Simulation summary

inverse perovskite Sr3GeO [Pnma] | r2SCAN+rVV10 | atomic volume: 25.4 A^3/atom [expt.: volume 25.73 Å³/atom (diffraction)]
ZrVI6 (zirconium vanadium iodide) [P-31m] | r2SCAN+D4 | atomic volume: 38.7 A^3/atom